Simulation summary

| compound | symmetry | case | functional | remark | result | expt. |
|---|---|---|---|---|---|---|
| Sb<sub>4</sub>S<sub>3</sub>Te<sub>3</sub>(010) surface | C2/m | 8.2 Å film | PET-OMAD-S (machine-learned potential) | - | specific surface energy 0.25 J m⁻² | - |
| thortveitite-type In2Ge2O7 | C2/m | (110) surface, 15.9 Å film | GGA-PBE | - | specific surface energy 0.77 J m⁻² | - |
| Hf<sub>3</sub>Se<sub>5</sub>Te | - | nanosheet | GGA-PBEsol | - | E<sub>vac</sub> − E<sub>VBM</sub> 5.16 eV | - |
| SnSiGe2 | R3m | neutral Ge interstitial, 28-atom cell, from the pure elements | PW91 | doubtful: it includes the strain energy of another functional's geometry | formation energy 2.86 eV | - |
| HfZrS<sub>4</sub> | C2/m | - | PBE+D3(BJ) | - | calculated bandgap 0.73 eV | - |
| Ti<sub>3</sub>CN<sub>2</sub> | P-3m1 | Mo replacing Ti (next to 6 N), 8.33% Mo | GGA-PBE | - | mean density of states in a window of roughly ±0.4 eV centred on E<sub>F</sub> 0.363 states/eV per atom | - |
| ilmenite CdSnO3 | R-3 | - | MS2 | doubtful: it includes the strain energy of another functional's geometry | formation enthalpy -1.51 eV atom⁻¹ | - |
| Nb4VSe8 | P63/mmc | P substituting for Se (3-fold site), 1 in 16 | r²SCAN | - | mean density of states in a window of roughly ±0.4 eV centred on E<sub>F</sub> 0.345 states/eV per atom; DOS spin polarization near E<sub>F</sub> 15.85 %; total magnetic moment per cell 3.702 μB; largest atomic spin magnetic moment 1.909 μB | - |
| Ni<sub>2</sub>HgSi | - | film, in (110) orientation,, about 8 Å thick (on the ordered crystal's own axes), with In for the outermost Hg | GGA-PBE | - | mean density of states in a window of roughly ±0.2 eV centred on E<sub>F</sub> 0.617 states/eV per atom | - |
| BiRuO<sub>3</sub> | R3c | Sn replacing Bi, 1 in 6 | GGA-PBE | - | ΔE<sub>sub</sub> -0.28 eV | - |
| cubic zinc(II) selenide(110) surface | - | 12.2 Å film | HSE06@PBE | - | EA 3.83 eV | electron affinity 4.12 eV ((110) face, photoemission ionisation energy minus band gap) |
| hafnium disulphide | - | neutral S antisite on the Hf site in a sheet, 36-atom cell | LDA | doubtful | E<sub>vac</sub> − E<sub>VBM</sub> 6.45 eV | - |
| In2GaAlN4 | Cm | - | GGA-PBE | doubtful: it includes the strain energy of another functional's geometry | formation enthalpy -0.28 eV atom⁻¹ | - |
| BPS3O | P1 | - | GGA-PBEsol | - | mean separation ⟨d⟩ between sulfur and its 2 closest neighbors 1.995 Å | - |
| CoNiSi<sub>4</sub> | P4/mmm | neutral Si antisite on the Co site, under -1% of biaxial strain in the (001) plane, 24-atom cell | GGA-PBEsol | - | mean density of states in a window of roughly ±0.4 eV centred on E<sub>F</sub> 0.263 states/eV per atom | - |
| K8TiPbO8 | P1 | - | GGA-PBEsol | - | CBM effective mass 0.78 m_e | - |
| HfSn2 | P6222 | - | GGA-PBE | - | calculated bandgap 0.00 eV | - |
| SnSi<sub>7</sub>C<sub>8</sub> | Cm | - | LDA | - | calculated largest E<sub>g</sub> near the Fermi energy 1.635 eV; calculated occupied-unoccupied gap 1.635 eV | - |
| Ta<sub>2</sub>TiC<sub>3</sub> | P-3m1 | neutral C vacancy (next to 6 Ta), 24-atom cell | GGA-PBE | - | mean density of states in a window of roughly ±0.4 eV centred on E<sub>F</sub> 0.333 states/eV per atom | - |
| NaAlSi | P4/nmm | - | RPBE | - | mean density of states in a window of roughly ±0.2 eV centred on E<sub>F</sub> 0.131 states/eV per atom | - |
| rock-salt SrO | Fm-3m | neutral Sr vacancy, 32-atom cell, Sr-rich | GGA-PBEsol | - | formation energy 7.72 eV | - |
| LiAg<sub>2</sub>(001) surface | P2/m | 6.7 Å film | r²SCAN | doubtful | mean density of states in a window of roughly ±0.2 eV centred on E<sub>F</sub> 0.320 states/eV per atom | - |
| wurtzite cadmium telluride(11-20) surface | - | 6.9 Å film | LDA | - | EA 4.01 eV | CdTe (F-43m): electron affinity 4.5 eV (300 K) |
| Mg<sub>2</sub>Zn<sub>3</sub>O<sub>5</sub> | R3m | Cd replacing Zn (site 2 of 3), 1 in 9 | GGA-PBE | - | calculated largest E<sub>g</sub> near the Fermi energy 1.042 eV; calculated occupied-unoccupied gap 1.042 eV | Zn0.6Mg0.4O (alloy, wurtzite, P63mc): optical gap 4.35 eV (film, 298 K, approximate, excitonic absorption edge, barrier layers, optical transmittance) |
| CaCuP | P6<sub>3</sub>/mmc | - | r²SCAN | - | cell length a 4.014 Å; unit cell dimension c 7.901 Å | a = 4.055 Å (X-ray diffraction) |
| YLuTa2O8 | C2 | Hf substituting for Ta (site 1 of 2), 1 in 4 | PBE0 | doubtful: the moment doesn't fit the electron count, so bands are partly filled on this k-mesh | calculated largest E<sub>g</sub> near the Fermi energy 4.916 eV; calculated occupied-unoccupied gap 0.000 eV; total magnetic moment per cell 0.750 μB; largest atomic spin magnetic moment 0.261 μB | - |
| RuPt(11-20) surface | P-6m2 | 5.5 Å film | r²SCAN | - | mean density of states in a window of roughly ±0.2 eV centred on E<sub>F</sub> 1.589 states/eV per atom | - |
| WMoS4 | P-6m2 | neutral W vacancy, under +2% of biaxial strain in the (0001) plane, 24-atom cell, from the pure elements | LDA | doubtful: it includes the strain energy of another functional's geometry | formation energy 6.54 eV | - |
| In<sub>2</sub>Ga<sub>2</sub>AlP<sub>5</sub>(010) surface | Imm2 | 6.0 Å film | HSE | - | calculated E<sub>g</sub> (direct) 1.331 eV | - |
| scandium(III) oxide(100) surface | C2/m | 16.9 Å film | r²SCAN | - | specific surface energy 1.19 J m⁻² | - |
| gallium antimonide | P3m1 | neutral Ga antisite on the Sb site, 36-atom cell, Ga-rich | SCAN | doubtful: it includes the strain energy of another functional's geometry | formation energy 0.90 eV | - |
| Cu<sub>2</sub>InAlO<sub>4</sub> | P-3m1 | - | GGA-PBE | - | cell length a 3.110 Å; unit cell dimension c 11.67 Å; density 5.654 g/cm3; average nearest-neighbor distance 1.920 Å; mean separation ⟨d⟩ between aluminum and its 6 closest neighbors 2.012 Å | - |